DFT results

ZnWO4 [P2/c], Si substituting for Zn, 1 in 4; DFT-HSE06; calculated largest gap near E_F: 2.785 eV; calculated occupied-unoccupied gap: 1.313 eV; M_tot per cell: 2 μ_B; largest atomic spin magnetic moment: 0.469 μ_B
orthorhombic antiperovskite Sr3SiO; DFT-HSE06; calculated largest gap near E_F: 0.757 eV; calculated occupied-unoccupied gap: 0.757 eV; vs experiment: optical gap 0.84 eV (from a Tauc plot for a direct gap, at room temperature, by diffuse reflectance, on a pressed powder)
orthorhombic Be2CdSe3 [Fdd2], Cl at the Se position (next to 3 Be and 1 Cd), 1 in 12; DFT-HSE06; calculated largest gap near E_F: 2.181 eV; calculated occupied-unoccupied gap: 0.000 eV
ilmenite-type zinc metasilicate, In at the Si position, 1 in 8; DFT (LDA) (remark: doubtful: the moment doesn't fit the electron count, so bands are partly filled on this k-mesh); calculated largest gap near E_F: 3.256 eV; calculated occupied-unoccupied gap: 0.000 eV
NaBa4B3N6 [Im-3m]; DFT-HSE06; calculated largest gap near E_F: 3.205 eV; calculated occupied-unoccupied gap: 3.205 eV
tetragonal magnesium boron nitride (Mg3BN3) [P4/mmm], Cu at the B position, 1 in 8; v2-sregTM; calculated largest gap near E_F: 1.135 eV; calculated occupied-unoccupied gap: 0.000 eV
monoclinic SrGa4O7 [C2/c], Br at the O position (site 4 of 4), 1 in 14; DFT (LDA); calculated largest gap near E_F: 2.195 eV; calculated occupied-unoccupied gap: 0.000 eV
trigonal YSc4InN6 [P-3m1]; HISS; calculated largest gap near E_F: 1.872 eV; calculated occupied-unoccupied gap: 1.872 eV